DFT results

Si3Ge2Sn (I-4m2), -2.4% uniaxial strain along [001] by revM06 => calculated minimum vertical band gap 1.777 eV
KNa2P (Fm-3m) by LDA => calculated minimum vertical band gap 1.131 eV
aluminum nitride (AlN) (R3m), uniaxially strained by +1.6% along [0001] by rSCAN => cell volume per atom 10 Å3/atom; vs experiment: unstrained AlN (P63mc): volume 10.43 Å³/atom (diffraction)
AgAlGeSeS3 (P1) by PBEsol => relative permittivity ε_r (electronic contribution, averaged over directions) 7.233, orientationally averaged refractive index in the long-wavelength limit 2.689
InGaSTe (P-3m1), -1.5% equibiaxial strain in (0001), other strain components zero by BEEF-vdW => calculated energy gap 0.0 eV
MgZn3O4 (R-3m), at 8 gigapascals by r²SCAN => orientation-averaged phonon thermal conductivity at 300 K 10.26 W/(m·K), κ_L (⊥ c, 300 K) 11.23 W/(m·K), lattice thermal conductivity κ_L along c at 300 K 8.338 W/(m·K), Tr(κ_L)/3 at 300 K with zero isotopic mass variance 10.50 W/(m·K)
Rb3K3TeS2Se3 (R3), uniaxially strained by +1.5% along [1-100], zero transverse strain by PET-OMat-S (machine-learned potential) => lowest zone-center optical phonon frequency (negative if imaginary) 31.93 1/cm
ScAsO3 (R3m) by r²SCAN+D3(BJ)-ATM => cell volume per atom 14 Å3/atom
MgNi2Al (Fm-3m) by rSCAN => cell volume per atom 13 Å3/atom
B11 TiAu (P4/nmm) by LDA => cell volume per atom 16 Å3/atom; vs experiment: TiAu (Pm-3m): volume 17.23 Å³/atom (diffraction)
Al3BN2As2 (P3m1) by MACE-MPA-0 (machine-learned potential) => elastic tensor component C44 49.89 GPa, ν_H 0.306, longitudinal acoustic velocity (polycrystalline average) 6.785 km/s, transverse acoustic velocity v_T in polycrystalline form 3.585 km/s, Debye temperature from elastic wave velocities 491.1 K
SrCaZnTeO6 (Cm) by HLE16 => m_e* 0.49 m₀
Li2BaSe2 (I4/mmm), in the Li2BaTe2 lattice by SCAN+rVV10 => calculated minimum vertical band gap 2.346 eV
SrCu2O2 (I41/amd), biaxially strained by +0.5% in the (001) plane by r²SCAN (remark: without LO-TO splitting) => highest Γ-point phonon frequency 614 1/cm
ScHfP2 (I41/amd) by HSE06 (remark: doubtful: it includes the strain energy of another functional's geometry) => formation energy -1.6 eV per atom
Ga2SSe2 (I41md) by PBEsol => relative permittivity ε_r (electronic contribution, averaged over directions) 5.811, orientationally averaged refractive index in the long-wavelength limit 2.411, refractive index difference n_e − n_o -0.075